Calculated properties

Within PBEsol, BiIn2Ca (P4/mmm) (remark: without LO-TO splitting) is found to have a highest zone-center phonon frequency of 174 cm⁻¹.

Within SevenNet-0 (machine-learned potential), RbSeO2F (P21/m) (remark: without LO-TO splitting) is found to have a highest zone-center phonon frequency of 851 cm⁻¹.

Within PET-OMat-S (machine-learned potential), AgSi2As3 (Cc) (remark: without LO-TO splitting) is found to have a highest zone-center phonon frequency of 387 cm⁻¹.

Na2LiWO3H3 (R3) was studied in PET-OMAD-S (machine-learned potential) (remark: without LO-TO splitting), where its highest zone-center phonon frequency equals 1617 cm⁻¹.

Sn4Ta2Sc (I4/mmm) was studied in PBEsol (remark: without LO-TO splitting), where its highest zone-center phonon frequency equals 200 cm⁻¹.

Within r²SCAN+D3(BJ)-ATM, C6H2B2F2Se4 (P-1) (remark: without LO-TO splitting) is found to have a highest zone-center phonon frequency of 3164 cm⁻¹.

Within vdW-DF3-opt1, carbon dioxide (CO2) (P42/mnm) (at p = 1 GPa) (remark: without LO-TO splitting) is found to have a highest zone-center phonon frequency of 2325 cm⁻¹. As measured, CO2 (alpha-CO2 (cubic), Pa-3) has a highest zone-centre phonon of 2344 cm⁻¹ (film, 65 K, infrared transmission spectroscopy).

Within PET-OMat-S (machine-learned potential), CdLi2GeS3Se (Cm) (remark: without LO-TO splitting) is found to have a highest zone-center phonon frequency of 363 cm⁻¹.

Mo2Zr2S5Te3 (P3m1) was studied in rVV10 (remark: without LO-TO splitting), where its highest zone-center phonon frequency equals 364 cm⁻¹.

Co8Pt3 (C2/m) was studied in EAM (force field) (remark: without LO-TO splitting), where its highest zone-center phonon frequency equals 269 cm⁻¹.

C10H8I2N2Pt (C2/c) (at p = 6 GPa) was studied in r²SCAN+D3(BJ) (remark: without LO-TO splitting), where its highest zone-center phonon frequency equals 3229 cm⁻¹.

Rb3OsO4 (I4/mmm) was studied in MACE-MPA-0 (machine-learned potential) (remark: without LO-TO splitting), where its highest zone-center phonon frequency equals 748 cm⁻¹.

Within MACE-MPA-0 (machine-learned potential), InSc3La4O12 (P-1) (remark: without LO-TO splitting) is found to have a highest zone-center phonon frequency of 609 cm⁻¹.

Within PBEsol, Ni3P2 (P-4m2) (remark: without LO-TO splitting) is found to have a highest zone-center phonon frequency of 420 cm⁻¹.

Al2Ga2B3Sb7 (R3m) was studied in MACE-MPA-0 (machine-learned potential) (remark: without LO-TO splitting), where its highest zone-center phonon frequency equals 524 cm⁻¹.

Within SevenNet-l3i5 (machine-learned potential), Ti3Al4C6 (R-3m) (remark: without LO-TO splitting) is found to have a highest zone-center phonon frequency of 846 cm⁻¹.

Within PET-OMat-S (machine-learned potential), Cu2PbSnSeTe3 (Ama2) (remark: without LO-TO splitting) is found to have a highest zone-center phonon frequency of 193 cm⁻¹.

Li4HfS4 (I-42m) was studied in PBEsol (remark: without LO-TO splitting), where its highest zone-center phonon frequency equals 448 cm⁻¹.

Within PBEsol, MgNi2AgSc4 (R-3m) (remark: without LO-TO splitting) is found to have a highest zone-center phonon frequency of 310 cm⁻¹.

AuMgBa (P4/nmm) was studied in WC (remark: doubtful: it relaxed to a cell whose proportions differ from the given one's by over 8%; without LO-TO splitting), where its highest zone-center phonon frequency equals 247 cm⁻¹.

Within PET-OMat-S (machine-learned potential), PdMn3Nb2 (P63/mmc) (remark: without LO-TO splitting) is found to have a highest zone-center phonon frequency of 312 cm⁻¹.

AlIrNiGa (F-43m) was studied in PET-OMat-S (machine-learned potential) (remark: without LO-TO splitting), where its highest zone-center phonon frequency equals 290 cm⁻¹.

Within PET-OMAD-S+D3(BJ) (machine-learned potential), BeMg2Te3 (Cmc21) (remark: without LO-TO splitting) is found to have a highest zone-center phonon frequency of 472 cm⁻¹.

Within MEAM (force field), CrFe2Ni9 (P4/mmm) (remark: without LO-TO splitting) is found to have a highest zone-center phonon frequency of 299 cm⁻¹.

Within SevenNet-l3i5 (machine-learned potential), PtFe5Cr (R3m) (remark: without LO-TO splitting) is found to have a highest zone-center phonon frequency of 456 cm⁻¹.

Al8Y3Ca (R3m) was studied in MACE-MPA-0 (machine-learned potential) (remark: without LO-TO splitting), where its highest zone-center phonon frequency equals 305 cm⁻¹.

Within SevenNet-l3i5 (machine-learned potential), Co6Mn (C2/m) (remark: without LO-TO splitting) is found to have a highest zone-center phonon frequency of 266 cm⁻¹.

Within Stillinger-Weber (force field), CdHg7S5Se3 (P3m1) (remark: without LO-TO splitting) is found to have a highest zone-center phonon frequency of 361 cm⁻¹.

Within PBEsol, scandium pyrogermanate (Sc2Ge2O7) (P43212) (remark: without LO-TO splitting) is found to have a highest zone-center phonon frequency of 901 cm⁻¹.

Within SOGGA, RhVTe (F-43m) (remark: without LO-TO splitting) is found to have a highest zone-center phonon frequency of 191 cm⁻¹.

W5Ta2 (R-3m) was studied in PBEsol (remark: without LO-TO splitting), where its highest zone-center phonon frequency equals 204 cm⁻¹.

Sc3InO (Pm-3m) was studied in SevenNet-0 (machine-learned potential) (remark: without LO-TO splitting), where its highest zone-center phonon frequency equals 282 cm⁻¹.